orthorhombic CrFe$_{2}$Rh [Pmm2, no. 25] by r2SCAN => V/N 12.9 Å3/atom
Pd9Cu3B5 [P-62m] by r2SCAN => V/N 12.0 Å3/atom
rhombohedral RhIr$_{2}$Al$_{4}$ [R$\bar{3}$m, no. 166] by r2SCAN => V/N 14.8 Å3/atom
tetragonal La$_{2}$Pt$_{2}$Au [P4/mbm, no. 127] by r2SCAN => V/N 23.9 Å3/atom
tetragonal Ni$_{9}$RuAl$_{2}$ [P4/mmm, no. 123] by r2SCAN => V/N 11.2 Å3/atom
orthorhombic Sr$_{2}$InTeS$_{5}$ [Cmc2$_{1}$, no. 36] by r2SCAN+rVV10 => V/N 25.0 Å3/atom
Zr6C3ON2 [C2/m] by r2SCAN => V/N 12.6 Å3/atom
trigonal Nb$_{2}$CTeS [P3m1, no. 156] by r2SCAN+rVV10 => V/N 17.7 Å3/atom
orthorhombic NpSb$_{2}$ [Cmce, no. 64] by r2SCAN+rVV10 => V/N 28.2 Å3/atom
Nb3Cu3C [Fd-3m] by r2SCAN => V/N 13.7 Å3/atom
orthorhombic Cs$_{7}$Au$_{5}$O$_{2}$ [Immm, no. 71] by r2SCAN => V/N 35.9 Å3/atom; vs lab value: volume = 35.40 Å³/atom (diffraction)
MgPd3Al3 [R-3m] by r2SCAN => V/N 16.1 Å3/atom
orthorhombic Ba(BF$_{4}$)F [Amm2, no. 38] by r2SCAN => V/N 13.7 Å3/atom
Y3AgAl3Si2 [P-62m] by r2SCAN => V/N 19.9 Å3/atom
rhombohedral Cs$_{3}$Rb$_{2}$AuBi$_{2}$ [R$\bar{3}$m, no. 166] by r2SCAN+rVV10 => V/N 43.7 Å3/atom
cubic SrMo$_{4}$O$_{12}$ [Im$\bar{3}$m, no. 229] by r2SCAN+U => V/N 13.3 Å3/atom
tetragonal SrNi$_{4}$Au$_{8}$ [I4/mmm, no. 139] by r2SCAN => V/N 16.7 Å3/atom
orthorhombic Sc$_{3}$RhGa$_{2}$AlGe$_{2}$ [Amm2, no. 38] by r2SCAN => V/N 17.2 Å3/atom
rhombohedral Pu$_{2}$Rh$_{3}$As [R$\bar{3}$m, no. 166] by r2SCAN => V/N 17.6 Å3/atom
orthorhombic LaIrZn$_{2}$ [Cmcm, no. 63] by r2SCAN => V/N 19.8 Å3/atom
tetragonal Y$_{2}$MnPt$_{3}$Al$_{4}$ [P$\bar{4}$m2, no. 115] by r2SCAN => V/N 18.4 Å3/atom
monoclinic LiYI$_{4}$ [P2/m, no. 10] by r2SCAN+rVV10 => V/N 36.9 Å3/atom
rhombohedral CaAg$_{2}$(CO$_{3}$)$_{2}$ [R$\bar{3}$, no. 148] by r2SCAN => V/N 12.5 Å3/atom
tetragonal FeNi$_{2}$Pt$_{9}$ [P4/mmm, no. 123] by r2SCAN => V/N 14.4 Å3/atom
tetragonal RbVCl$_{2}$F [P4/mmm, no. 123] by r2SCAN+U => V/N 21.6 Å3/atom
Ag3Hf3S8 [R-3m] by r2SCAN => V/N 22.0 Å3/atom
tetragonal MgCu$_{5}$Zn$_{4}$ [P4/mmm, no. 123] by r2SCAN => V/N 13.0 Å3/atom
hexagonal Hf$_{3}$Zr$_{2}$Ge$_{3}$ [P6$_{3}$/mcm, no. 193] by r2SCAN => V/N 19.3 Å3/atom
tetragonal CrPd$_{5}$Te [P4/mmm, no. 123] by r2SCAN => V/N 16.9 Å3/atom
cubic Au$_{6}$InO$_{8}$Cl [Fm$\bar{3}$m, no. 225] by r2SCAN => V/N 15.2 Å3/atom
tetragonal WIr [P4/mmm, no. 123] by r2SCAN => V/N 14.9 Å3/atom; vs lab value: WIr (Pmma): volume = 14.78 Å³/atom (diffraction)
tetragonal SrCaCu$_{2}$O$_{4}$ [I4/mmm, no. 139] by r2SCAN => V/N 12.4 Å3/atom